HSE run on ScAlF₆ (space group R-3) (remark: doubtful: it includes the strain energy of another functional's geometry) finished: enthalpy of mixing ΔH_mix from the R-3c end members AlF₃ and ScF₃ = -8.453 meV per atom
GGA-PBEsol run on AgCuZnPbSe4 (space group I-4) (remark: without LO-TO splitting) finished: highest phonon wavenumber at q = 0 (without LO–TO splitting) = 208 1/cm
HISS run on NbRu₂Cu (space group P4/mmm) finished: calculated VBM–CBM gap = 0.00 eV
evGW0@r2SCAN run on Pb2SnSe2Te (space group P3m1) finished: calculated minimum direct energy gap = 0.532 eV
rev-vdW-DF2 run on FeCoS2 (space group P-4m2), on the lattice of MnCoS2 finished: N(E) within ~0.2 eV of EF = 0.481 states/eV per atom, average band velocity magnitude at EF = 3.437 10⁵ m/s
HSE run on CoNiSn₄ (space group R-3m) finished: frequency of the lowest Γ-point optical mode (negative values denote imaginary frequencies) = 79.77 1/cm
r²SCAN run on CdMgO2 (space group P63/mmc) finished: frequency of the lowest Γ-point optical mode (negative values denote imaginary frequencies) = -158.0 1/cm
GGA-PBEsol run on LaScPt₂Zn (space group I-4m2) finished: N(E) within ~0.2 eV of EF = 0.704 states/eV per atom, Voigt–Reuss–Hill shear modulus = 19.99 GPa, aggregate Young's modulus Y (VRH) = 56.63 GPa, elastic modulus C11 = 131.0 GPa, elastic modulus C12 = 100.9 GPa, elastic modulus C13 = 94.38 GPa
LDA run on Tl₂Ga₂Se₃Te (space group R3m) finished: atomic volume = 27.8 A^3/atom
LDA run on Cu₂GaPSe₄ (space group I-42m) (remark: without LO-TO splitting) finished: highest phonon wavenumber at q = 0 (without LO–TO splitting) = 245 1/cm
PET-OMAD-S (machine-learned potential) run on magnesium indium telluride (space group I4/m) (remark: without LO-TO splitting) finished: highest phonon wavenumber at q = 0 (without LO–TO splitting) = 222 1/cm
optB86b-vdW run on VPt (space group P4/mmm) finished: atomic volume = 14.0 A^3/atom; vs experiment: volume = 14.08 Å³/atom (diffraction)
GGA-PBEsol run on HP-bismuth(III) oxide finished: static relative permittivity = 48.9; vs experiment: Bi2O3 (P21/c): static permittivity = 18.2 (298 K, at 2 MHz)
r²SCAN run on CuNbO3 (space group C2/m), +2% biaxial strain in the (001) plane, other dimensions held finished: frequency of the lowest Γ-point optical mode (negative values denote imaginary frequencies) = 38.17 1/cm
HSE run on hexagonal hafnium diboride, under uniaxial strain of +2% in the [1-100] direction finished: calculated VBM–CBM gap = 0.00 eV; vs experiment: unstrained HfB2 (P6/mmm): band gap = 0 eV (a metal, no gap)
GGA-PBEsol run on PdNiB₂ (space group Pmn2₁) finished: frequency of the lowest Γ-point optical mode (negative values denote imaginary frequencies) = 124.0 1/cm, electron-phonon coupling constant λ = 0.461, conduction-electron mean free path at 300 K = 4.865 nm
HSE run on HfTiGeSi₃ (space group C2) finished: atomic volume = 15.4 A^3/atom
r²SCAN run on stannite-type Cu₂HgSnS₄, under uniaxial strain of -1% in the [110] direction (remark: without LO-TO splitting) finished: highest phonon wavenumber at q = 0 (without LO–TO splitting) = 345 1/cm
GGA-PBEsol run on BaSr₂Pb₃Se₅S (space group P1) finished: formation energy from the elements = -1.29 eV/atom
GGA-PBEsol run on HgCd4Se5 (space group I-4) finished: elastic modulus C33 = 63.31 GPa, elastic modulus C44 = 22.30 GPa, Voigt-Reuss-Hill Poisson ratio ν_VRH = 0.366, longitudinal wave velocity of the polycrystalline aggregate = 3.428 km/s, speed of sound (shear waves, polycrystal) = 1.574 km/s, elastic-constant Debye temperature TD = 173.4 K
SevenNet-0 (machine-learned potential) run on Hf2SnAs3 (space group P-4m2) finished: frequency of the lowest Γ-point optical mode (negative values denote imaginary frequencies) = 27.87 1/cm
BEEF-vdW run on Zr₂CuAs₃ (space group P-4m2) finished: atomic volume = 18.9 A^3/atom
PBEsol+DMFT run on Zr₂NbAuN (space group P4/mmm) finished: calculated VBM–CBM gap = 0.00 eV
DD-RSH-CAM run on Ag2ZnO2 (space group Ibam) finished: calculated VBM–CBM gap = 2.41 eV